First-principles data

rhombohedral sodium azide [R-3m]; GW (G0W0 from PBEsol); calculated electronic band gap: 7.5 eV
cristobalite-like boron phosphate, +1.5% biaxial strain in the (001) plane, other dimensions held; optB86b-vdW; calculated electronic band gap: 7.4 eV
cubic cadmium telluride, at 1 GPa; PBE0; calculated electronic band gap: 2.2 eV [experimental value: CdTe (zincblende, F-43m) at ambient pressure: band gap 1.56 eV (300 K)]
1T-SnSSe, +3% biaxial strain in the (0001) plane; HSE06 hybrid DFT; calculated electronic band gap: 1.2 eV [experimental value: SnSSe (alloy, P-3m1): band gap 1.59 eV (nanostructure, diffuse reflectance)]
vacancy-ordered double perovskite Cs2SnCl6 [Fm-3m]; HSEsol; calculated electronic band gap: 4.0 eV [experimental value: band gap 3.9 eV (vacancy-ordered double perovskite)]
rhombohedral Ta2W3 [R-3m]; DFT (PBEsol); calculated electronic band gap: 0.0 eV
inverse perovskite Sr3NSb; PW91; calculated electronic band gap: 0.2 eV [experimental value: band gap 1.15 eV (powder, diffuse reflectance)]
trigonal La3Cd2Hg [P-3m1]; r2SCAN meta-GGA; calculated electronic band gap: 0.0 eV
K3AuO [Pm-3m]; HSE06 hybrid DFT; calculated electronic band gap: 1.3 eV
rhombohedral germanium monosulfide [R3m]; GW (G0W0 from PBE) (remark: doubtful: the step to a band edge, which was taken from another method's bands, may not hold here); calculated electronic band gap: 0.2 eV [experimental value: GeS (orthorhombic): band gap 1.6 eV (indirect)]
hexagonal gallium(III) nitride, -3% biaxial strain in the (0001) plane; HSE06@PBE; calculated electronic band gap: 3.3 eV [experimental value: unstrained GaN (P63mc): band gap 3.42 eV (direct)]
wurtzite zinc sulphide, at 4 GPa; HSE06 hybrid DFT; calculated electronic band gap: 3.8 eV [experimental value: ZnS (2H, P63mc) at ambient pressure: band gap 3.91 eV (2 K, gap at Gamma)]